| Crystal | Space group | System | Functional | Remark | Result | measured |
|---|---|---|---|---|---|---|
| Mo4Se5Te3 | P3m1 | - | HSE06@PBE | - | calculated minimum direct band gap 1.130 eV | - |
| cubic La2TiCoO6 | #225 | P = 4 GPa | PBEsol+U | - | magnetic moment 0.30 μB per atom | - |
| cubic Ti | #229 | - | PBE | - | V/N 17.2 A^3/atom | volume 17.68 Å³/atom (298 K, diffraction) |
| YScInN3 | I4mm | +3% biaxial strain in the (110) plane | PBE | - | a-axis lattice constant 3.361 Å; c 14.59 Å; theoretical density 5.863 g cm⁻³; mean distance to the closest neighbouring atom 2.265 Å; min. Sc–1NN distance 2.197 Å; maximum distance from Sc to its first-shell neighbors 2.436 Å | - |
| Hf2ZrTiO8 | P2/m | - | PBEsol | - | a-axis lattice constant 4.757 Å; b-axis lattice constant 3.159 Å; c 9.530 Å; theoretical density 7.237 g cm⁻³; mean distance to the closest neighbouring atom 2.028 Å; lattice parameter β (conventional cell) 90.26 deg | - |
| tetragonal Pb2OSe | #115 | - | rev-vdW-DF2 | - | V/N 24.0 A^3/atom | - |
| MoSeTe | - | sheet, uniaxially strained in-plane by +0.75%, normal to a shortest lattice vector | PBE | doubtful | conduction band minimum below the vacuum level 4.26 eV | - |
| orthorhombic Ru2CTe | #31 | - | PBE | - | V/N 15.6 A^3/atom | - |
| cubic ZnAg6Cl8 | #225 | - | PET-OMat-S (machine-learned potential) | - | arithmetic mean of the Voigt and Reuss shear moduli 4.95 GPa; isotropic Young's modulus in the Voigt–Reuss–Hill (VRH) scheme 14.18 GPa; C11 42.00 GPa; C12 32.69 GPa; C13 31.00 GPa; C33 43.37 GPa | - |
| rhombohedral Mn3TeO6 | #148 | uniaxial strain ∥ [11-20]: +1%, transverse dimensions constant | PBEsol | - | largest atomic spin magnetic moment 4.433 Bohr magnetons; strain-induced change in total energy 0.582 meV/atom; uniaxial tensile stress (negative in compression) 1.962 GPa | - |
| trigonal CuGaOTe | #156 | P = 4.5 GPa | PBE+U | - | V/N 18.0 A^3/atom | - |
| tetragonal Na2SnPbI6 | #83 | - | PBE | - | V/N 45.9 A^3/atom | - |
| Ga2AlP3 | Cc | +0.75% uniaxial strain along [001] | HSE06@PBE | - | calculated electronic band gap 2.27 eV | - |
| tetragonal AgInSe2 | #129 | -3% equibiaxial strain in (001) | RPBE | - | near-Fermi-level density of states (DOS, window half-width ≈ 0.2 eV) 0.217 states/eV per atom | - |
| BaCaTiNbO6 | P4mm | at 5 GPa | PET-MAD-S 1.6 (machine-learned potential) | - | V/N 12.4 A^3/atom | - |
| cubic SrCaPt6O8 | #200 | - | PBEsol | - | calculated electronic band gap 0.00 eV | - |